DFT results

1. YOs4Sb12 [Im-3]: r2SCAN average volume per atom 24.1 Å³/atom
2. Mg$_2$SbI [R$\bar{3}$m]: r2SCAN+rVV10 average volume per atom 28.4 Å³/atom
3. ThPtP [P$\bar{6}$m2]: PBEsol average volume per atom 19.8 Å³/atom
4. BaPb2I6 [P-62m]: r2SCAN+rVV10 average volume per atom 38.2 Å³/atom
5. BiCr3S6 [C2/m]: r2SCAN+rVV10 average volume per atom 20.5 Å³/atom
6. rock salt ScP [Fm$\bar{3}$m]: r2SCAN+rVV10 average volume per atom 18.7 Å³/atom [expt.: volume 18.74 Å³/atom (diffraction)]
7. Ga(NH3)I3 [R3]: r2SCAN+D4 average volume per atom 27.5 Å³/atom
8. Sr8H8I5Br3 [P4mm]: r2SCAN+rVV10 average volume per atom 24.1 Å³/atom
9. Zr2Ir [I4/mcm]: r2SCAN+rVV10 average volume per atom 20.1 Å³/atom
10. LaAgO$_2$ [R$\bar{3}$m]: r2SCAN average volume per atom 15.7 Å³/atom
11. NdRe$_6$Si$_2$ [P4/mmm]: r2SCAN average volume per atom 16.3 Å³/atom
12. Laves phase CsBi$_2$: r2SCAN average volume per atom 39.0 Å³/atom